Computed values

PET-OMAD-S (machine-learned potential) gives antifluorite K2Se [Fm-3m] a volume of 36.8 Å³/atom. In the lab, it shows a volume of 37.69 Å³/atom (diffraction).

PBE0 gives ceria (CeO2) a calculated smallest direct gap of 4.509 eV. When it is measured, the smallest direct gap is 3.27 eV (cubic fluorite, powder, UV-vis absorption).

LAK predicts that V3S2 (vanadium sulfide) [R32, #155] (keeping the Ni3S2 lattice) has a density of states within about 0.2 eV of the Fermi level of 0.921 states/eV per atom.

DFT (PBEsol) gives ferroelectric NaNO2 ((010) plane strained biaxially by +0.5%) (remark: without LO-TO splitting) a highest zone-center phonon of 1342 cm-1. Measurements on unstrained NaNO2 (Imm2) find a highest zone-centre phonon of 1327 cm⁻¹ (powder, Raman).